{"formula": "CdInSbTe", "sg": "Pmm2", "xc": "HSEsol", "magnetic moment [μB per atom]": 0.0}
{"formula": "Mn7Pd9", "sg": "No. 139", "xc": "r2SCAN+DMFT at 600 K with a fixed double counting", "resistivity's change with a tenth of the assumed scattering rate [%]": 13, "paramagnet's power factor at 600 K by DMFT [μW/(cm K²)]": 7.3, "paramagnet's electronic thermal conductivity at 600 K by DMFT [W/(m K)]": 13.5}
{"formula": "AgCdInSe3", "sg": "No. 8", "case": "temperature: 300", "xc": "HSE", "lattice thermal conductivity along c at 300 K by the Boltzmann equation in HSE06 [W/(m K)]": 1.90}
{"formula": "InBi2Te", "sg": "No. 123", "xc": "r2SCAN+rVV10", "density [g/cm³]": 8.58, "energy above competing phases [meV/atom]": 96, "cohesive energy [eV/atom]": 2.69, "states at Fermi level [per eV per atom]": 0.56}
{"formula": "defect chalcopyrite CdIn2Te4", "sg": "I-4", "xc": "r2SCAN+rVV10", "formation energy [eV per atom]": -0.5}
{"formula": "K5NbO5", "sg": "No. 57", "xc": "r²SCAN", "shear modulus [GPa]": 16, "Young's modulus [GPa]": 41}
{"formula": "Y3Se4", "sg": "No. 65", "xc": "a learned potential, harmonic, on a structure that the potential relaxed and DFT didn't", "lowest optical phonon at Γ (negative if imaginary) by a learned potential [cm⁻¹]": 79, "highest phonon at Γ without the LO shift by a learned potential [cm⁻¹]": 225, "lowest phonon among the waves that double the cell (negative if imaginary) by a learned potential [cm⁻¹]": 39, "most imaginary phonon (negative, or 0 if there is none) by a learned potential [cm⁻¹]": 0, "top of the phonon spectrum by a learned potential [cm⁻¹]": 225, "mean phonon frequency by a learned potential [cm⁻¹]": 146}
{"formula": "V2B3", "sg": "No. 63", "xc": "r²SCAN", "shear modulus [GPa]": 254, "Young's modulus [GPa]": 591}
{"formula": "Zn5In2Te8(0 5 1) slab", "sg": "No. 5", "xc": "r2SCAN+rVV10", "surface energy [J/m²]": 0.5}
{"formula": "RuGa2", "sg": "No. 70", "case": "temperature: 110", "xc": "Boltzmann equation in r2SCAN", "mean lattice thermal conductivity at 110 K by the Boltzmann equation in r2SCAN [W/(m K)]": 22.68, "lattice thermal conductivity in its worst direction at 110 K by the Boltzmann equation in r2SCAN [W/(m K)]": 18.77, "ratio of the best direction's lattice thermal conductivity to the worst's at 110 K by the Boltzmann equation in r2SCAN": 1.62, "mean width of the phonons, as a share of their frequency, at 110 K by the Boltzmann equation in r2SCAN [%]": 0.36, "share of the lattice thermal conductivity that is tunnelling between modes at 110 K by the Boltzmann equation in r2SCAN [%]": 0.63}
{"formula": "Sc3Sb2Se", "sg": "C2/m", "case": "(131) surface", "xc": "r2SCAN+rVV10", "surface energy [J/m²]": 0.7}
{"formula": "TbSb", "sg": "No. 221", "xc": "r²SCAN", "ratio of the second-greatest to the greatest of the three principal plasma energies": 1, "share of sunlight that a flat surface absorbs [%]": 49, "transmittance of daylight through a film 10 nm thick [%]": 36, "plasmonic quality −ε1/ε2 at 633 nm": 0.00, "reflectance at 633 nm [%]": 30, "contrast of the reflectance between polarisations at 633 nm [points]": 0}
{"formula": "ScVO2(TeO3)2", "sg": "No. 14", "xc": "r2SCAN's bands fitted to HSE06's (with spin-orbit coupling)", "band gap of the bands used, in HSE06 with spin-orbit coupling [eV]": 3.77}
{"formula": "2H-NbTe2", "xc": "rev-vdW-DF2", "volume [Å³ per atom]": 27, "expt.": "NbTe2 (C2/m): volume 26.20 Å³/atom (diffraction)"}
{"formula": "MnFeGa", "sg": "Pnma", "xc": "r²SCAN", "depth of absorption at 30.4 nm by TDDFT [nm]": 23.1, "depth of absorption at 58.4 nm by TDDFT [nm]": 13.1, "reflectance at 30.4 nm by TDDFT [%]": 0.40, "reflectance at 58.4 nm by TDDFT [%]": 7.9}
{"formula": "Rb2As3", "sg": "No. 69", "xc": "r2SCAN+rVV10", "formation energy [eV per atom]": -0.5}
{"formula": "KNO2", "sg": "No. 14", "xc": "r²SCAN", "volume [Å³ per atom]": 18, "expt.": "KNO2 (Cm): volume 18.41 Å³/atom (diffraction)"}
{"formula": "TlSbO3", "sg": "No. 148", "xc": "a model fitted to full electron-phonon transport (PBEsol, on bands fitted to HSE06's)", "best power factor with holes, as a mean over directions, by a model fitted to full matrix elements [μW/(cm K²)]": 2.8}
{"formula": "SrAl(BO3)F2", "sg": "No. 190", "xc": "r²SCAN", "lattice thermal conductivity along a at 300 K by the Boltzmann equation in r2SCAN [W/(m K)]": 1.95, "lattice thermal conductivity along b at 300 K by the Boltzmann equation in r2SCAN [W/(m K)]": 1.95, "lattice thermal conductivity along c at 300 K by the Boltzmann equation in r2SCAN [W/(m K)]": 1.70, "free path beyond which half of the heat is carried at 300 K by the Boltzmann equation in r2SCAN [nm]": 2.5, "mean lattice thermal conductivity with one isotope of each element at 300 K by the Boltzmann equation in r2SCAN [W/(m K)]": 1.91, "share of the heat-carrying phonons' scattering that is by four-phonon collisions at 300 K by the Boltzmann equation in r2SCAN [%]": 23.4}
{"formula": "Sr2ZnAsN", "sg": "No. 11", "xc": "r2SCAN+rVV10", "shear modulus [GPa]": 37, "Young's modulus [GPa]": 91}
{"formula": "FeB-type TiB", "xc": "anisotropic Eliashberg theory in r2SCAN", "superconducting temperature by anisotropic Eliashberg theory in r2SCAN, with any correction for spin-orbit coupling [K]": 0.0}
{"formula": "Co4ZnGa11", "sg": "No. 10", "xc": "GGA-PBEsol", "magnetic moment [μB per atom]": 0.0}
{"formula": "Mg2Zn17", "sg": "No. 166", "xc": "r2SCAN, with independent particles", "film's extinction coefficient k at 365 nm": 4.07, "film's refractive index n at 365 nm": 0.95}
{"formula": "Pr4AgTe3", "sg": "Cmmm", "xc": "r2SCAN+rVV10", "remark": "without scattering by electrons; metallic, and in good metals electrons carry most of the heat; the lattice part leaves out scattering by electrons, so may be too high", "lattice thermal conductivity along a at 300 K by the Boltzmann equation in r2SCAN [W/(m K)]": 10.50, "lattice thermal conductivity along b at 300 K by the Boltzmann equation in r2SCAN [W/(m K)]": 10.92, "lattice thermal conductivity along c at 300 K by the Boltzmann equation in r2SCAN [W/(m K)]": 10.78, "mean lattice thermal conductivity with one isotope of each element at 300 K by the Boltzmann equation in r2SCAN [W/(m K)]": 10.87, "lattice thermal conductivity in its best direction at 300 K by the Boltzmann equation in r2SCAN [W/(m K)]": 10.92}
{"formula": "Sc2Mg3Os", "sg": "No. 123", "xc": "r²SCAN", "volume [Å³ per atom]": 21}
{"formula": "Mn2CuAl3", "sg": "No. 65", "case": "no spin", "xc": "r²SCAN", "formation energy [eV per atom]": -0.1}
{"formula": "TaMoB2", "sg": "Amm2", "xc": "the Boltzmann equation for a metal (on r2SCAN's electron-phonon coupling, with PBEsol's spin-orbit correction)", "mean free path of electrons at 300 K in r2SCAN, with any correction for spin-orbit coupling [nm]": 6.9, "phonon-limited resistivity at 300 K [μΩ cm]": 15.56, "resistivity at 300 K of a square wire 8 nm wide in r2SCAN, with any correction for spin-orbit coupling [μΩ cm]": 22.9, "Drude lifetime of the electrons at 300 K in r2SCAN, with any correction for spin-orbit coupling [fs]": 9.0, "ratio of the highest to the lowest resistivity by direction in r2SCAN, with any correction for spin-orbit coupling": 1.62, "phonon-limited resistivity at 300 K along the best direction in r2SCAN, with any correction for spin-orbit coupling [μΩ cm]": 13.19}
{"formula": "Ni3Fe2(HPO3)4(SeO3)2·2H2O", "sg": "No. 2", "xc": "r2SCAN+U", "density [g/cm³]": 3.50, "energy above competing phases [meV/atom]": 230}
{"formula": "Y4Ga2O9", "sg": "No. 14", "xc": "HSE", "calculated band gap [eV]": 5.3}
{"formula": "Hg6Sb5Br7", "sg": "Pa-3", "xc": "HSE06, with r2SCAN's spin-orbit correction", "calculated band gap in the photodiode [eV]": 1.93}
{"formula": "ScCu2Si2", "sg": "No. 139", "xc": "r2SCAN, from the optical spectrum", "plasma energy of the free electrons [eV]": 4.53}
{"formula": "ZnBeTe2", "sg": "No. 122", "xc": "r²SCAN", "density [g/cm³]": 5.37, "energy above competing phases [meV/atom]": 7, "cohesive energy [eV/atom]": 2.96}